Simulation summary

layered LiCoO2 (R-3m) / hybrid DFT (HSE06) / calculated energy band gap: 4.3 eV
orthorhombic PtGe / vdW-DF3-opt2 / mean atomic volume: 17 Å³ per atom; vs observed: volume 16.08 Å³/atom (diffraction)
BaTe4O9 (C2/c) / r²SCAN, corrected for spin-orbit coupling / calculated energy band gap: 3.5 eV
alpha-TeO2 (P41212) / hybrid DFT (HSE06) / a-axis lattice constant: 4.886 Å / unit-cell parameter c: 7.719 Å; vs observed: a = 4.805, c = 7.609 Å (tetragonal, distorted rutile)
spinel ZnGa2O4 (Fd-3m) / revTPSS / formation energy per atom: -1.8 eV/atom
GaSb / PET-MAD (a learned potential that was trained on r²SCAN), at its own relaxed structure and not DFT's / mean atomic volume: 29 Å³ per atom
columbite NiNb2O6 / RPBE / a-axis lattice constant: 14.279 Å / cell length b: 5.822 Å / unit-cell parameter c: 5.089 Å; vs observed: a = 14.023, b = 5.677, c = 5.018 Å (columbite, orthorhombic, 300 K, Pbcn setting, powder XRD, on the paper's own axes)
marcasite-type RuSb2 / HSE06, corrected for spin-orbit coupling / calculated minimum direct band gap: 0.93 eV; vs observed: smallest direct gap 0.79 eV (orthorhombic marcasite-type, single crystal, along c, infrared reflectivity)
C14 Laves phase NbFe2 (P63/mmc) / r²SCAN+rVV10 / a-axis lattice constant: 4.872 Å / unit-cell parameter c: 7.928 Å; vs observed: a = 4.834 Å (MgZn2 type)
Bi4Si3O12 (I-43d) / PBE0 / a-axis lattice constant: 10.352 Å; vs observed: a = 10.27 Å (eulytite)
rhombohedral B4C / PBE+D3 / static dielectric constant: 9; vs observed: static permittivity 10 (rhombohedral)
TlTaS3 (Pnma), on the r2SCAN structure / an optimally tuned hybrid with spin-orbit coupling / calculated energy band gap: 1.2 eV; vs observed: band gap 0.78 eV (chain structure of edge-sharing double octahedra, powder, optical measurement)
layered perovskite Nd2Ti2O7 / B3LYP (remark: of the electrons alone, at long wavelengths) / refr. index: 2.15 / double refraction: 0.0939
NaCeP2Se6 (P2_1/c) / hybrid DFT (HSE06) / calculated minimum direct band gap: 3.04 eV
tetragonal Na3PS4 / r²SCAN-L / mean atomic volume: 21 Å³ per atom; vs observed: volume 21.44 Å³/atom (300 K, diffraction)
K3Cu3Th2S7 (Cmcm), on the r2SCAN structure / hybrid DFT (HSE06) / calculated minimum direct band gap: 2.32 eV; vs observed: optical gap 2.49 eV (at an unstated temperature, by optical spectroscopy)
cubic perovskite TlMnCl3 (Pm-3m) / AM05 / mean atomic volume: 24 Å³ per atom
LiF (Fm-3m) / RPBE / mean atomic volume: 9 Å³ per atom; vs observed: volume 8.17 Å³/atom (diffraction)
Rb3Sb2Br9 (P-3m1) / DFT (PBE) / formation energy per atom: -1.2 eV/atom
BaFeSi4O10 (P4/ncc) / PBE+U / total magnetic moment per atom: 0.2 μB per atom
LuNiC2 (Amm2) / r²SCAN+D3 / formation energy per atom: -0.4 eV/atom
Ge / HSEsol / bulk modulus K: 78 GPa; vs observed: bulk modulus 77 GPa (diamond structure, single crystal)
Cs2Ag2TiS4 (P4_2/mcm) / RPBE / mean atomic volume: 31 Å³ per atom; vs observed: volume 27.35 Å³/atom (153 K, diffraction)
α-Ti2O3 / r²SCAN+rVV10 / bulk modulus K: 237 GPa; vs observed: bulk modulus 207.6 GPa (adiabatic)
orthorhombic Ag2CrO4 / optB86b-vdW / calculated minimum direct band gap: 1.30 eV
Cu2MnIn (Fm-3m) / vdW-DF2 / μ_spin(Mn): 3.71 μ_B
beta-LiAl (Fd-3m) / RPBE / mean atomic volume: 16 Å³ per atom
grossular (Ca3Al2Si3O12) / rVV10 / bulk modulus K: 158 GPa; vs observed: bulk modulus 167.8 GPa (grossular garnet, 300 K, adiabatic)
perovskite GdScO3 / optB86b-vdW (remark: in its own antiferromagnetic order) / total magnetic moment per atom: 0.0 μB per atom
Bi2Mo2O9 (P21/c) / r²SCAN+rVV10 / formation energy per atom: -1.9 eV/atom
KF (Fm-3m) / revTPSS / mean atomic volume: 20 Å³ per atom; vs observed: volume 19.11 Å³/atom (diffraction)
GdPt (Pnma) / vdW-DF2 / a-axis lattice constant: 7.489 Å / cell length b: 4.582 Å / unit-cell parameter c: 5.864 Å; vs observed: a = 7.164, b = 4.458, c = 5.574 Å (diffraction, on the paper's own axes)